Calculated properties

Task: estimate the HSE06 hybrid DFT result for SnHgCs2 (#63).
Answer: calculated energy gap 0.74 eV

Task: estimate the r²SCAN+rVV10 result for Zn4Si2O7(OH)2·H2O (Imm2).
Answer: calculated energy gap 3.78 eV

Q: What does HSE06 hybrid DFT give for Y2TlCsTe4 (#10)?
A: The calculated energy gap is 1.72 eV.

Task: estimate the HSE06 hybrid DFT result for GaKRb2F6 (#146).
Answer: calculated energy gap 8.16 eV

Task: estimate the r²SCAN+rVV10 result for CsRbTeS2 (Pmn21).
Answer: calculated energy gap 1.19 eV

Q: What does GW (G0W0 from r²SCAN) give for ThCs2Cl6 (#225) (start: r²SCAN)?
A: The calculated energy gap is 8.03 eV.

Task: estimate the r2SCAN meta-GGA result for α-CrF4 (P42/mnm).
Answer: calculated energy gap 1.16 eV

Experimentally, LiB3O5 (Pna21) has a band gap of 7.75 eV (298 K, direct).
Q: What does r²SCAN0 give for LiB3O5 (#1)?
A: The calculated energy gap is 9.81 eV.

As measured, MoMgSr2O6 (I4/m) has a band gap of 2.7 eV (powder, diffuse reflectance).
Q: What does HSE06 hybrid DFT give for double perovskite MoMgSr2O6 (#87)?
A: The calculated energy gap is 3.65 eV.

Q: What does HSE06 hybrid DFT give for SbICl8 (#8)?
A: The calculated energy gap is 2.65 eV.

Q: What does r²SCAN+D4 give for PBrCl3I3 (#11)?
A: The calculated energy gap is 1.57 eV.

Q: What does HSE06 hybrid DFT give for NiLiRb2F6 (#139)?
A: The calculated energy gap is 3.05 eV.

Task: estimate the HSE06 hybrid DFT result for YSr2NaSe4 (#65).
Answer: calculated energy gap 2.92 eV

Q: What does r2SCAN meta-GGA give for AlLiK2H6 (#164)?
A: The calculated energy gap is 3.03 eV.

Q: What does HSE06 hybrid DFT give for PdCs2I4Br2 (#139)?
A: The calculated energy gap is 0.30 eV.

Q: What does HSE06 hybrid DFT give for Y4Ca3Te5Br8 (#12)?
A: The calculated energy gap is 1.61 eV.

Q: What does r²SCANh give for Be3SrO4 (#182)?
A: The calculated energy gap is 5.57 eV.

Q: What does r2SCAN meta-GGA give for Al5Ir3 (#193)?
A: The calculated energy gap is 0.00 eV.

Q: What does r2SCAN meta-GGA give for Hf9B2C8 (#166)?
A: The calculated energy gap is 0.00 eV.

Task: estimate the r2SCAN meta-GGA result for MnK4O3I2 (#11).
Answer: calculated energy gap 2.79 eV

In experiments on BaLiF3 (Pm-3m), the band gap is 9.8 eV.
Q: What does HSE06 hybrid DFT give for BaLiF3 (#221)?
A: The calculated energy gap is 8.75 eV.

Q: What does HSEsol give for MgTlCsSe2 (#119)?
A: The calculated energy gap is 0.48 eV.

Q: What does HSE06 hybrid DFT give for KMg4P3 (R-3m)?
A: The calculated energy gap is 1.91 eV.

Task: estimate the r²SCAN+rVV10 result for InReO4F2 (P-1).
Answer: calculated energy gap 4.01 eV